Compound	Space group	System	Functional	Result	lab value
double perovskite tricalcium tungstate	-	(100) biaxial strain, ε = -1.2%	AM05	calculated smallest direct gap 3.499 eV	-
tetragonal V2GaYO8	I-4	-	r²SCAN+D3(BJ)-ATM	calculated smallest direct gap 2.279 eV	-
1T-hafnium disulfide	P-3m1	-	HSE06+D3(BJ)	calculated smallest direct gap 2.784 eV	-
rhombohedral AlFe4VSi2	R-3m	biaxially strained by -2.25% in the (10-10) plane, cell otherwise fixed	HISS	calculated smallest direct gap 2.266 eV; E_strained − E_unstrained 25.16 meV per atom; average in-plane stress (σxx + σyy)/2 (tensile > 0) -18.39 GPa	-
ZrSnO4	I-4m2	-	HSE06	calculated smallest direct gap 5.302 eV	-
trigonal Zn2HgMgS4	P3m1	-	HSE06	calculated smallest direct gap 2.008 eV; hole effective mass (harmonic mean over directions) 0.520 m_e	-
ZrMnCoGe	F-43m	+3% biaxial strain in the (001) plane, other dimensions held	HSE06	calculated smallest direct gap 1.429 eV; E_strained − E_unstrained 33.32 meV per atom; average in-plane stress (σxx + σyy)/2 (tensile > 0) 12.35 GPa	-
K2NiF4-type Ca2SiO4	I4/mmm	+0.8% uniaxial strain along [110]	HSE06	calculated smallest direct gap 6.962 eV	-
trigonal SrSWO6	P3	-	HSE06	calculated smallest direct gap 4.636 eV; arithmetic mean of the Voigt and Reuss shear moduli 18.58 GPa; Young's modulus (Voigt–Reuss–Hill average) 49.41 GPa; elastic stiffness c11 84.68 GPa; elastic stiffness c12 54.74 GPa; elastic stiffness c13 32.31 GPa	-
monoclinic Al2Au2SeS3	C2	using the Ag2Al2SeS3 cell parameters	HISS	calculated smallest direct gap 2.871 eV	-
Cs2ZrF6	P-3m1	on the lattice of Cs2TiF6	PBEsol	calculated smallest direct gap 7.101 eV	-
trigonal PtRbO6I	P312	(11-20) biaxial strain, ε = +0.8%	HSE06	calculated smallest direct gap 3.821 eV	-
hexagonal Zn2MgS3	P6_3mc	using the CdZn2S3 cell parameters	HSE06	calculated smallest direct gap 3.342 eV	-
In2AlP2N	Cm	-	HSE06	calculated smallest direct gap 0.911 eV	-
Ba2YTaO6	I4/m	-	RS-DDH	calculated smallest direct gap 5.758 eV	Ba2YTaO6 (Fm-3m): band gap 4.6 eV (powder, diffuse reflectance)
monoclinic Zr2S3Te	Pm	-	HSEsol	calculated smallest direct gap 0.576 eV	-